{"compound": "rock-salt barium telluride", "space_group": "Fm-3m, No. 225", "system": "+2% biaxial strain in the (001) plane, other dimensions held", "method": "HSEsol", "calculated band-gap energy [eV]": 2.25}
{"compound": "rock-salt calcium selenide", "space_group": "Fm-3m, No. 225", "system": "-3% biaxial strain in the (001) plane", "method": "PBE0", "calculated band-gap energy [eV]": 3.47, "expt.": "unstrained CaSe (Fm-3m): band gap 3.85 eV"}